Within r²SCAN+U, NiPr2BaO5 (Immm, No. 71) (remark: 4f levels left out; 4f moments left out) is found to have a pressure derivative of the band gap of -35.9 meV/GPa, a calculated volumetric deformation potential of the energy gap of 4.58 eV, a calculated direct-gap volume deformation potential aV of 4.51 eV, a logarithmic volume derivative of the magnetic moment of 0.04 and a bulk modulus of elasticity of 127 GPa. MoWTe3Se (P3m1, No. 156) was studied in r²SCAN+rVV10, where its pressure derivative of the band gap equals 38.3 meV/GPa, its calculated volumetric deformation potential of the energy gap equals -1.35 eV, its calculated direct-gap volume deformation potential aV equals -1.35 eV and its bulk modulus of elasticity equals 35.2 GPa. Within r²SCAN+U, MnSeO4 (Cmcm, No. 63) is found to have a pressure derivative of the band gap of -25.5 meV/GPa, a calculated volumetric deformation potential of the energy gap of 1.45 eV, a calculated direct-gap volume deformation potential aV of 3.34 eV, a logarithmic volume derivative of the magnetic moment of 0.06 and a bulk modulus of elasticity of 56.7 GPa. Within r²SCAN+rVV10, Ga2GeTe (I-42d, No. 122) is found to have a pressure derivative of the band gap of 120 meV/GPa, a calculated volumetric deformation potential of the energy gap of -6.67 eV, a calculated direct-gap volume deformation potential aV of -6.67 eV and a bulk modulus of elasticity of 55.6 GPa. MgBi4O8 (P-1, No. 2) was studied in r²SCAN, where its pressure derivative of the band gap equals -21.3 meV/GPa, its calculated volumetric deformation potential of the energy gap equals 1.67 eV, its calculated direct-gap volume deformation potential aV equals 1.75 eV and its bulk modulus of elasticity equals 78.3 GPa. Mn3Cr3V2O16 (P1) was studied in r²SCAN+U, where its pressure derivative of the band gap equals -17.2 meV/GPa, its calculated volumetric deformation potential of the energy gap equals 2.16 eV, its logarithmic volume derivative of the magnetic moment equals 0.43 and its bulk modulus of elasticity equals 125 GPa. Within r²SCAN, Y2K5Si4O13F (P21/m, No. 11) is found to have a pressure derivative of the band gap of 67.6 meV/GPa, a calculated volumetric deformation potential of the energy gap of -4.43 eV, a calculated direct-gap volume deformation potential aV of -4.60 eV and a bulk modulus of elasticity of 65.5 GPa. SnIrZrLi (F-43m, No. 216) was studied in r²SCAN, where its pressure derivative of the band gap equals 3.3 meV/GPa, its calculated volumetric deformation potential of the energy gap equals -0.49 eV, its calculated direct-gap volume deformation potential aV equals -1.44 eV and its bulk modulus of elasticity equals 150 GPa. VMg3O4 (Cmmm, No. 65) was studied in r²SCAN+U, where its pressure derivative of the band gap equals 37.9 meV/GPa, its calculated volumetric deformation potential of the energy gap equals -6.50 eV, its calculated direct-gap volume deformation potential aV equals -6.64 eV, its logarithmic volume derivative of the magnetic moment equals 0.17 and its bulk modulus of elasticity equals 171 GPa. Within r²SCAN+rVV10, h-BN is found to have a pressure derivative of the band gap of -36.1 meV/GPa, a calculated volumetric deformation potential of the energy gap of 1.27 eV, a calculated direct-gap volume deformation potential aV of 2.99 eV and a bulk modulus of elasticity of 35.2 GPa. As measured, it has a pressure slope of the gap of -36 meV/GPa (for the indirect gap, from the optical absorption edge) and a bulk modulus of 36.7 GPa (h-BN). Within r²SCAN, wurtz-kesterite SnCoLi2S4 is found to have a pressure derivative of the band gap of -12.2 meV/GPa, a calculated volumetric deformation potential of the energy gap of 0.51 eV, a calculated direct-gap volume deformation potential aV of 0.23 eV, a logarithmic volume derivative of the magnetic moment of 0.04 and a bulk modulus of elasticity of 41.9 GPa. AlSrB3O6F2 (P21/c, No. 14) was studied in r²SCAN, where its pressure derivative of the band gap equals 61.9 meV/GPa, its calculated volumetric deformation potential of the energy gap equals -3.63 eV, its calculated direct-gap volume deformation potential aV equals -3.55 eV and its bulk modulus of elasticity equals 58.6 GPa. LiInGeO4 (Pnma) was studied in r²SCAN, where its pressure derivative of the band gap equals 41.6 meV/GPa, its calculated volumetric deformation potential of the energy gap equals -4.31 eV, its calculated direct-gap volume deformation potential aV equals -4.31 eV and its bulk modulus of elasticity equals 104 GPa. Within r²SCAN, SnZr3O8 (P-43m, No. 215) is found to have a pressure derivative of the band gap of 20.9 meV/GPa, a calculated volumetric deformation potential of the energy gap of -4.75 eV, a calculated direct-gap volume deformation potential aV of -5.21 eV and a bulk modulus of elasticity of 228 GPa. SrCo3C4O12 (R3, No. 146) was studied in r²SCAN+U, where its pressure derivative of the band gap equals 7.9 meV/GPa, its calculated volumetric deformation potential of the energy gap equals -0.83 eV, its logarithmic volume derivative of the magnetic moment equals 0.02 and its bulk modulus of elasticity equals 105 GPa. Fe3Se4S2 (Pm, No. 6) was studied in r²SCAN, where its pressure derivative of the band gap equals 5.9 meV/GPa, its calculated volumetric deformation potential of the energy gap equals -0.78 eV, its calculated direct-gap volume deformation potential aV equals -1.00 eV and its bulk modulus of elasticity equals 132 GPa. Within r²SCAN+rVV10, CrCuP2S6 (P21/c, No. 14) is found to have a pressure derivative of the band gap of 34.3 meV/GPa, a calculated volumetric deformation potential of the energy gap of -1.02 eV, a calculated direct-gap volume deformation potential aV of -0.89 eV, a logarithmic volume derivative of the magnetic moment of 0.17 and a bulk modulus of elasticity of 29.8 GPa. AgMoTeO6 (P-31c) was studied in r²SCAN, where its pressure derivative of the band gap equals -9.0 meV/GPa, its calculated volumetric deformation potential of the energy gap equals 0.51 eV, its calculated direct-gap volume deformation potential aV equals 0.38 eV, its logarithmic volume derivative of the magnetic moment equals -0.08 and its bulk modulus of elasticity equals 56.8 GPa. epsilon-InSe (P-6m2) was studied in r²SCAN+rVV10, where its pressure derivative of the band gap equals -26.4 meV/GPa, its calculated volumetric deformation potential of the energy gap equals 0.67 eV, its calculated direct-gap volume deformation potential aV equals 0.67 eV and its bulk modulus of elasticity equals 25.4 GPa. As measured, InSe (3-layer polytype, R3m) has a bulk modulus of 35 GPa (ultrasonic measurement). Within r²SCAN, BaScO2F (P4/mmm) is found to have a pressure derivative of the band gap of 21.4 meV/GPa, a calculated volumetric deformation potential of the energy gap of -2.75 eV, a calculated direct-gap volume deformation potential aV of -2.13 eV and a bulk modulus of elasticity of 128 GPa. C13H23N3O3 (P1) was studied in r²SCAN+rVV10, where its pressure derivative of the band gap equals -39.0 meV/GPa, its calculated volumetric deformation potential of the energy gap equals 0.50 eV, its calculated direct-gap volume deformation potential aV equals 0.36 eV and its bulk modulus of elasticity equals 12.8 GPa. AcBr3 (P63/m, No. 176) was studied in r²SCAN+rVV10, where its pressure derivative of the band gap equals -33.0 meV/GPa, its calculated volumetric deformation potential of the energy gap equals 0.95 eV, its calculated direct-gap volume deformation potential aV equals 0.95 eV and its bulk modulus of elasticity equals 28.6 GPa. Ca5Sb2Te2 (Cmce, No. 64) was studied in r²SCAN+rVV10, where its pressure derivative of the band gap equals -93.2 meV/GPa, its calculated volumetric deformation potential of the energy gap equals 3.65 eV, its calculated direct-gap volume deformation potential aV equals 3.65 eV and its bulk modulus of elasticity equals 39.1 GPa. MgBa2As2 (Cmc21, No. 36) was studied in r²SCAN+rVV10, where its pressure derivative of the band gap equals -22.2 meV/GPa, its calculated volumetric deformation potential of the energy gap equals 0.86 eV, its calculated direct-gap volume deformation potential aV equals -2.50 eV and its bulk modulus of elasticity equals 38.6 GPa. Within r²SCAN, Mg7Ba6F26 (Immm, No. 71) is found to have a pressure derivative of the band gap of 82.4 meV/GPa, a calculated volumetric deformation potential of the energy gap of -5.93 eV, a calculated direct-gap volume deformation potential aV of -5.82 eV and a bulk modulus of elasticity of 72.0 GPa. orthorhombic ZrCaO3 (Pnma, No. 62) was studied in r²SCAN, where its pressure derivative of the band gap equals 13.4 meV/GPa, its calculated volumetric deformation potential of the energy gap equals -2.18 eV, its calculated direct-gap volume deformation potential aV equals -2.18 eV and its bulk modulus of elasticity equals 163 GPa. Experimentally, ZrCaO3 (Pnma) has a bulk modulus of 154 GPa (high-pressure diffraction). HfGd2O5 (Cmcm, No. 63) was studied in r²SCAN, where its pressure derivative of the band gap equals 5.0 meV/GPa, its calculated volumetric deformation potential of the energy gap equals -0.74 eV, its calculated direct-gap volume deformation potential aV equals -1.20 eV, its logarithmic volume derivative of the magnetic moment equals 0.02 and its bulk modulus of elasticity equals 148 GPa. LaLi3Se3 (R-3, No. 148) was studied in r²SCAN, where its pressure derivative of the band gap equals -29.4 meV/GPa, its calculated volumetric deformation potential of the energy gap equals 1.09 eV, its calculated direct-gap volume deformation potential aV equals 0.62 eV and its bulk modulus of elasticity equals 36.9 GPa. ScCs3Sb2 (Ibam, No. 72) was studied in r²SCAN+rVV10, where its pressure derivative of the band gap equals 133 meV/GPa, its calculated volumetric deformation potential of the energy gap equals -1.81 eV, its calculated direct-gap volume deformation potential aV equals -1.81 eV and its bulk modulus of elasticity equals 13.6 GPa. MnTeO3 (Pnma, No. 62) was studied in r²SCAN+U, where its pressure derivative of the band gap equals -30.2 meV/GPa, its calculated volumetric deformation potential of the energy gap equals 2.58 eV, its calculated direct-gap volume deformation potential aV equals 2.41 eV, its logarithmic volume derivative of the magnetic moment equals 0.09 and its bulk modulus of elasticity equals 85.4 GPa. Within r²SCAN+rVV10, C7H11CuI2N2 (C2/m, No. 12) is found to have a pressure derivative of the band gap of -4.1 meV/GPa, a calculated volumetric deformation potential of the energy gap of 0.05 eV, a calculated direct-gap volume deformation potential aV of 0.05 eV and a bulk modulus of elasticity of 12.6 GPa. Ti8Pb8O23 (Pm, No. 6) was studied in r²SCAN+U, where its pressure derivative of the band gap equals -461 meV/GPa, its calculated volumetric deformation potential of the energy gap equals 9.55 eV and its bulk modulus of elasticity equals 20.7 GPa.